First-principles data

1. tetragonal boropollucite BCsO₆Si₂: r2SCAN meta-GGA volume 13.8 Å³/atom [experiment: volume 13.66 Å³/atom (diffraction)]
2. intermetallic Ba₂Pt₄AgIn₃ (space group No. 115): r2SCAN meta-GGA volume 24.1 Å³/atom
3. barium iron tin oxide (Ba₂FeSnO₆) (space group No. 123): r2SCAN+U volume 13.3 Å³/atom
4. calcium iridium bismuth nitride (Ca₂IrBiN) (space group No. 123): r2SCAN meta-GGA volume 21.9 Å³/atom